Simulation summary

We ran r2SCAN on ordered Sn0.5Ge0.5Se0.25Te0.75 [Cm] (+0.75% [001] uniaxial strain) (remark: doubtful) and found that its average electron effective mass is 0.19 m_e. We ran r²SCAN+D3(BJ) on SnTi2TaSe8 [P2/m] (under 2 GPa pressure) and found that its first-shell Ta bond distance (max.) is 2.586 Å and its volumetric change is -5.018 %. When Ni3Al4 [C2/m] (+2.4% biaxial strain in the (100) plane) is calculated with PET-OMAD-S (machine-learned potential), the V/N is 14.4 Å^3/atom. When SnSSe [P-3m1] (-0.8% (0001) biaxial strain) is calculated with PBE+D3(BJ) (remark: doubtful), the ε_s is 17.8. We ran MEAM (force field) on Ni3Co3Fe2 [P-4m2] and found that its C44 is 100.1 GPa. When SnHfS4 [P-3m1] (under 2 GPa pressure) is calculated with GW (G₀W₀@LDA), the theoretical E_g is 1.57 eV. When Sr3Cd [Fm-3m] is calculated with PET-OMAD-S (machine-learned potential), the lowest optical phonon frequency at Γ (imaginary shown as negative) is 43.84 cm-1. Experimentally, ZnNi (Pm-3m) has a volume of 12.30 Å³/atom (diffraction). We ran PET-OMat-S (machine-learned potential) on B2 ZnNi and found that its V/N is 12.0 Å^3/atom. We ran BLYP on ordered Hf0.5Zr0.5SiO4 [Pmm2] (cell parameters taken from HfZrTi2O8) and found that its theoretical minimum direct energy gap is 1.234 eV. When ordered Ni3Ge0.5Si0.5 [P4/mmm] (-1% [001] uniaxial strain) is calculated with PBE, the cell parameter a is 3.555 Å, the unit-cell parameter c is 7.016 Å, the density is 8.481 g/cc, the mean nearest-neighbour distance is 2.475 Å, the shortest Si–X distance (X in the first shell) is 2.462 Å and the first-shell Si bond distance (max.) is 2.514 Å. We ran PBEsol on Ba3O2Se [P-3m1] and found that its C13 is 41.47 GPa, its C33 is 95.31 GPa, its C44 is 38.27 GPa, its Poisson's ratio from the Hill-averaged bulk and shear moduli is 0.287, its longitudinal sound speed in the polycrystalline material is 4.132 km s⁻¹ and its S-wave velocity of the polycrystalline material is 2.258 km s⁻¹. We ran PBEsol on GeSiN2O [Cc] (+3% (010) biaxial strain) and found that its average electron effective mass is 0.41 m_e. We ran PET-OMat-S (machine-learned potential) on Sr2HfZrN4 [C2/m] and found that its V/N is 14.6 Å^3/atom. When In4SbP3 [P-43m] is calculated with GFN1-xTB (tight binding), the empirical-model Hv is 2.271 GPa, the longitudinal sound speed in the polycrystalline material is 4.075 km s⁻¹, the S-wave velocity of the polycrystalline material is 1.742 km s⁻¹ and the Debye temperature (elastic) is 192.5 K. We ran MACE-MPA-0 (machine-learned potential) on ordered SrSnSe1.5Te1.5 [Cm] (remark: doubtful: it relaxed to a cell whose proportions differ from the given one's by over 8%) and found that its V/N is 33.5 Å^3/atom. When ordered PbS0.5Se0.5 [R-3m] is calculated with PBEsol, the cell parameter a is 4.244 Å, the unit-cell parameter c is 20.79 Å, the density is 8.070 g/cc and the mean nearest-neighbour distance is 2.982 Å. Experimentally, AlSb (F-43m) has a volume of 28.86 Å³/atom (diffraction). When zinc-blende aluminum antimonide is calculated with r2SCAN, the V/N is 29.6 Å^3/atom. When Pb2TiNbO6 [Amm2] is calculated with MACE-MPA-0 (machine-learned potential) (remark: doubtful: it relaxed to a cell whose proportions differ from the given one's by over 8%), the K_0 is 89 GPa. As measured, Se (P3121) has a highest zone-centre phonon of 236 cm⁻¹ (chain-structured selenium, powder, Raman spectroscopy). We ran MACE-MPA-0 (machine-learned potential) on trigonal Se [P3121] (remark: without LO-TO splitting) and found that its ω_max(Γ) is 221 cm-1. When trigonal tellurium [P3221] (+1% [1-100] uniaxial strain, lateral dimensions fixed) is calculated with PBE+D3(BJ), the total energy per atom referenced to zero strain is 0.527 meV per atom and the σ_uniaxial (tensile > 0) is 0.512 GPa. When CrAgF3 [I4/mcm] (without spin polarization) is calculated with PBEsol, the electronic DOS in a window of about ±0.2 eV centered on the Fermi energy is 1.480 states/eV per atom and the energy difference ΔE relative to the ferromagnetically initialised solution is 1805 meV per Cr atom. We ran PBEsol on Pt4Ni4Pd3Si5 [Pm] (+2.25% shear strain between [010] and [001]) and found that its electronic DOS in a window of about ±0.4 eV centered on the Fermi energy is 0.493 states/eV per atom, its total energy per atom referenced to zero strain is 1.573 meV per atom and its σ_shear is 1.651 GPa. Measurements on NbC (Fm-3m) find a density of 7.78 g/cm³ (B1 (rock salt)) and a = 4.47 Å (fcc, 298 K). When rock-salt niobium carbide [Fm-3m] is calculated with PBE, the density is 7.714 g/cc, the mean nearest-neighbour distance is 2.244 Å, the cell parameter a is 4.487 Å and the average distance from the Nb site to its 6 nearest neighbors is 2.244 Å. We ran PBE on NbAlLu4O10 [Cc] ((100) biaxial strain, ε_∥ = -3.6%, ε_⊥ = 0) and found that its mean nearest-neighbour distance is 1.941 Å, its shortest Nb–X distance (X in the first shell) is 1.837 Å and its first-shell Nb bond distance (max.) is 1.917 Å.